Computed values

| crystal | symmetry | theory | remark | result | experiment |
|---|---|---|---|---|---|
| Cd(OH)2 | P31m | DFT-HSE06 | - | computed energy gap 3.3 eV | Cd(OH)2 (P-3m1): band gap = 4.45 eV (nanostructure, 40 nm, optical absorption) |
| Gd3Sn | Pm-3m | DFT-r2SCAN | - | density 8.43 g cm⁻³; cohesive energy per atom 4.37 eV per atom; Fermi-level density of states 0.48 per eV per atom | - |
| Ag4Ni3MnO8 | R-3m | DFT-r2SCAN | - | net magnetic moment μ 0.4 μB/atom | - |
| Ru2OsRh2Ir3 | Cmmm | DFT-PBE | - | mean atomic volume 14 Å3/atom | - |
| SrFe2As2 | I4/mmm | r2SCAN+rVV10 | - | density 5.91 g cm⁻³; signed distance to the hull of all other phases (positive above) -67 meV per atom; cohesive energy per atom 4.23 eV per atom; Fermi-level density of states 0.09 per eV per atom | density = 6.098 g/cm³ (ThCr2Si2 type, single crystal, 250 K, single-crystal x-ray diffraction) |
| TaCoB | Pnma | DFT-r2SCAN | the magnetic order is undecided | net magnetic moment μ 0.1 μB/atom | - |
| Na3VNF5 | P-1 | r2SCAN+U | - | density 2.34 g cm⁻³; signed distance to the hull of all other phases (positive above) 111 meV per atom | - |
| Al(OH)3 | R3c | DFT-r2SCAN | - | mean atomic volume 7 Å3/atom | Al(OH)3 (P21/c): volume = 7.54 Å³/atom (diffraction) |
| ScSeBr | Pmmn | DFT-PBE | - | net magnetic moment μ 0.0 μB/atom | - |
| RbMn2HTe2 | P4/mmm | r2SCAN+rVV10 | - | mean atomic volume 24 Å3/atom | - |
| SrNi3Pd2Sb3 | Cmcm | DFT-r2SCAN | - | ΔEf -0.5 eV per atom | - |
| Cu5BSe4 | I-42m | DFT-r2SCAN | - | ΔEf 0.0 eV per atom | - |